formula, symmetry, theory, volume per atom [Å³/atom], experiment
Na2ZnGe2S6, Cc, DFT (r2SCAN), 23.3, "volume = 22.68 Å³/atom (293 K, diffraction)"
CaTiO3, R-3, DFT (r2SCAN), 12.1, CaTiO3 (Pnma): volume = 11.17 Å³/atom (diffraction)
Ag1 Ba1 S3 Tb1, C2/m, hybrid DFT (HSE06), 24.9, -
As2 O1 Sr4, I4/mmm, r2SCAN+rVV10, 27.1, -
Hf12 N7 Ti1, R-3, DFT (r2SCAN), 14.8, -
Co1 In31 Se16 Sn16, P2, r2SCAN+rVV10, 32.1, -
As1 Pd5 Tl1, P4/mmm, DFT (r2SCAN), 16.5, -
Pb1 Sb2 Te4, R-3m, r2SCAN+rVV10, 33.2, -
ordered Mg0.5Hg0.5Te, I-42d, DFT (r2SCAN), 34.7, -
Ba1 Co2 Si2, I4/mmm, DFT (r2SCAN), 18.7, -
Ce1 In1 Rh1, P-62m, DFT (r2SCAN), 22.3, -
BaSn2S5, Pccn, DFT (r2SCAN), 26.0, "volume = 25.21 Å³/atom (293 K, diffraction)"
In1 O3 Sc1, R3c, hybrid DFT (HSE06), 12.2, -
Hg2 Mg1, I4/mmm, DFT (PBEsol), 21.1, volume = 21.60 Å³/atom (diffraction)
Al2 Hf6 N1, Fm-3m, DFT (r2SCAN), 18.5, -
Sb5 Se8, F-43m, r2SCAN+rVV10, 31.1, -
Se3 Si4, Pmmn, DFT (r2SCAN), 24.9, -
HgGa2SnAs4, I-42m, HSE06+D3, 24.5, -
B1 Co1 N1 Y1, P4/nmm, DFT (r2SCAN), 11.2, -
Na4AgCl5, Immm, r2SCAN+rVV10, 21.4, -
Ba7 O32 Rb1 W8, P1, B3LYP, 17.7, -
PdGa5, I4/mcm, DFT (r2SCAN), 17.1, volume = 17.33 Å³/atom (diffraction)
Ca6 O8 Zr1, Fm-3m, r2SCAN0, 14.3, -
Al2 W1 Zn1, I4/mmm, DFT (r2SCAN), 14.6, -
orthorhombic La2TiO5, -, hybrid DFT (HSE06), 15.4, "volume = 15.46 Å³/atom (293 K, diffraction)"
Rb24La7ReSb16O48, Cm, DFT (r2SCAN), 21.2, -
Ga1 Mg2 N4 P1, Pc, r2SCAN+rVV10, 10.9, -
Mn1 Pb15 S48, P1, r2SCAN+rVV10, 25.5, -
Ruddlesden–Popper Ba3Sn2O7, -, hybrid DFT (HSE06), 15.3, -
C3 Mo2 Ta2, C2/m, DFT (r2SCAN), 11.9, -
TiV2O4, C2/m, r2SCAN+rVV10, 10.2, -
Bi8 Hf1 Ni8 Pr7, F-43m, hybrid DFT (HSE06), 23.7, -